Calculated properties

At the r2SCAN level, ruthenium dioxide (P4_2/mnm, #136) shows a DOS within ~0.2 eV of EF of 0.479 states/eV per atom.

At the PBEsol+D3 level, 2H-CuInO2 (P63/mmc) (+3.6% shear strain between [11-20] and [0001]) shows a theoretical E_gap of 0.4 eV.

At the PET-OMat-S (machine-learned potential) level, Al3SbAs2 (I-4m2, #119) shows a cell volume per atom of 26 A^3/atom.

At the LDA level, TiPtNi2Si4 (Pm, #6) (remark: doubtful: it includes the strain energy of another functional's geometry) shows an E_f of -0.5 eV per atom.

According to PBEsol, W3MoO12 (Pmm2, #25) (uniaxial strain ∥ [010]: +1.5%) has a distance from oxygen to the furthest atom in its first coordination sphere of 1.901 Å and an average strain perpendicular to the loading direction of -0.548 %.

According to PBEsol, Ti4CN3 (Pmmm) (remark: without LO-TO splitting) has a top zone-centre optical mode of 668 cm⁻¹.

According to LDA, NdAlGe (I4_1md, #109) has a net magnetic moment μ of 1.2 μ_B/atom. In experiments on it, the saturation moment per atom is 0.9667 μB (LaPtSi-type tetragonal, single crystal, in a saturating field, 2 K, magnetisation).

According to PBEsol, HfWV2O8 (Pmmm) has a DOS within ~0.4 eV of EF of 0.486 states/eV per atom and a spin polarization P close to the Fermi level of 78.26 %.

According to PBEsol, Hf3Nb3Al2C4 (P3m1, #156) has a DOS within ~0.4 eV of EF of 0.329 states/eV per atom.

At the PBE level, HoFe6Ga6 (Immm, #71) shows a cell volume per atom of 14 A^3/atom.

According to PW91, SnGeSi2O8 (P1, #1) ((001) in-plane biaxial strain of +2.4%) (remark: doubtful) has a hole effective mass (harmonic mean over directions) of 3.175 m0.

According to PBE, MoAg (Cmmm, #65) ((100) in-plane biaxial strain of +2%) has a cell volume per atom of 17 A^3/atom.

At the PBE0@PBE level, Zn2SnSiO6 (R3) shows a theoretical minimum direct energy gap of 4.367 eV.

At the MS2 level, Si3As4 (Fd-3m) (remark: doubtful) shows a DOS within ~0.4 eV of EF of 0.357 states/eV per atom.

According to PBEsol, PbAl2HfO6 (P4/mmm, #123) has an electron effective mass of 0.48 m0.

According to PBEsol, cubic double perovskite barium bismuthate has an a-axis length of 8.730 Å, a crystal density of 7.873 g/cm3, a mean nearest-neighbour distance of 2.331 Å and a shortest interatomic distance involving Bi of 2.129 Å. When BaBiO3 (Fm-3m) is measured, a = 8.776 Å (diffraction). When BaBiO3 (orthorhombic) is measured, the density is 7.88 g/cm³.

At the PBE level, manganese aluminum (Pm-3m, #221) shows a cell volume per atom of 13 A^3/atom.

According to SevenNet-l3i5 (machine-learned potential), Na2TaNbO6 (R3, #146) has a GH of 51.71 GPa, a VRH Young's modulus of 133.9 GPa, an elastic stiffness c11 of 198.2 GPa, an elastic stiffness c12 of 71.32 GPa, an elastic stiffness c13 of 66.17 GPa and an elastic stiffness c33 of 179.4 GPa.

According to BLYP, Hf3SnO8 (Amm2, #38) has a cell volume per atom of 12 A^3/atom.

At the LDA level, L21 MnNi2Ge (at 7.5 GPa) shows a cell volume per atom of 11 A^3/atom.

According to PBE+D3(BJ), Al2B4N5Sb (P3m1, #156) has a crystal density of 3.536 g/cm3, a mean nearest-neighbour distance of 1.705 Å, an a-axis length of 2.652 Å, a c-axis length of 22.27 Å and an average nearest-neighbor distance at the 6-coordinate Sb site of 2.652 Å.

At the AM05 level, HgMg3S2Se2 (Cmm2) shows a theoretical E_gap of 1.7 eV.

According to RPBE+D3, beta-Si3N4 (P63/m) (started as P63) has a one-third of the trace of the high-frequency dielectric tensor of 4.225. Experiment gives Si3N4 (P63/m) an electronic permittivity of 4.

According to PBEsol, beta-tin nitride has a cell volume per atom of 16 A^3/atom.

According to LDA, SrFeCO2 (P4/mmm) (spins ferromagnetic) has a net magnetic moment μ of 0.3 μ_B/atom.

According to LAK, Y2InGaO6 (R3, #146) has an electron effective mass of 0.37 m0.

According to PBE, Hf3Zr3Ti2O16 (C2, #5) ((010) in-plane biaxial strain of +0.5%) has a distance from titanium to the furthest atom in its first coordination sphere of 1.916 Å and an ε⊥ (normal to the (010) plane) of -0.358 %.

At the PBEsol level, TaMnB4 (R3m) (+1% biaxial strain in the (0001) plane) shows a DOS within ~0.2 eV of EF of 0.403 states/eV per atom, a spin polarization P close to the Fermi level of 13.82 %, a largest local spin magnetic moment μ_spin of 1.343 μB, a strain energy per atom of 2.653 meV per atom and an average in-plane stress (σxx + σyy)/2 (tensile > 0) of 5.560 GPa.

According to PBEsol, TaNb (R-3m, #166) has a theoretical E_gap of 0.0 eV.

According to r2SCAN, cubic Laves phase Au2Na (constrained to the Au2Pb lattice) has a mean nearest-neighbour distance of 3.008 Å and an average nearest-neighbor distance at the 16-coordinate Na site of 3.372 Å.

According to PBEsol, MnFeCo6 (P4/mmm) (at 3 GPa) has a DOS within ~0.2 eV of EF of 1.496 states/eV per atom, a spin polarization P close to the Fermi level of 37.11 % and a largest local spin magnetic moment μ_spin of 2.283 μB.

According to PBE, Y3Sc4N7 (C2/m, #12) ((001) in-plane biaxial strain of -2.4%) has an average in-plane stress (σxx + σyy)/2 (tensile > 0) of -10.49 GPa.